Compound; Space group; System; Theory; Result; measured
RbKCuBr₄; I4̄m2; -; PBEsol; volume per atom 37 Å³ per atom; -
BaLaFe2O6; Fm-3m; -; LDA; volume per atom 11 Å³ per atom; -
ε-InSe; -; -; PET-OMat-S+D3(BJ) (machine-learned potential); bulk modulus B 29 GPa; InSe (3-layer polytype, R3m): bulk modulus 24 GPa (single crystal, single-crystal X-ray diffraction under pressure)
PtNiSi₂; Pmc2₁; +3% biaxial strain in the (100) plane, other dimensions held; PBE; "N(E) within ~0.2 eV of EF 0.287 states/eV per atom; total energy per atom referenced to zero strain 26.85 meV per atom; mean in-plane stress (negative in compression) 9.842 GPa"; -
B1 CsBr; -; -; r2SCAN; theoretical smallest direct gap 4.898 eV; CsBr (Pm-3m): band gap 7.3 eV
FeAs₂; Pnnm; -; PBE; "lattice parameter a 5.304 angstrom; b lattice parameter 5.989 angstrom; lattice parameter c 2.886 angstrom; density 7.451 g cm⁻³; mean nearest-neighbour distance 2.361 angstrom"; a = 5.291, b = 5.987, c = 2.88 Å (powder XRD, on the paper's own axes), density 7.38 g/cm³
rock-salt HfN; Fm-3m; -; PBE; "DOS(EF) 0.315 states/eV per atom; mean magnitude of the group velocity on the Fermi surface 10.64 10⁵ m/s"; -
Zr4TiN5; R-3m; -; PBEsol; volume per atom 11 Å³ per atom; -
CoPdGe; P6̄2m; on the lattice of IrPdGe; PBE; magnetization M 0.4 μB/atom; -
La₂RuAlO₆; P4/mmm; at 5 GPa; PBE; "lattice parameter a 3.870 angstrom; lattice parameter c 7.715 angstrom; density 7.214 g cm⁻³; mean nearest-neighbour distance 2.062 angstrom; ⟨d⟩ from the Ru site to its 6 NNs 1.962 angstrom"; -
Ru₂IrNiSi₈; P2/m; -1% biaxial strain in the (001) plane; r2SCAN; volume per atom 14 Å³ per atom; -
Hf4CN3; Cmmm; +1% biaxial strain in the (100) plane; PET-OMAD-S (machine-learned potential); volume per atom 12 Å³ per atom; -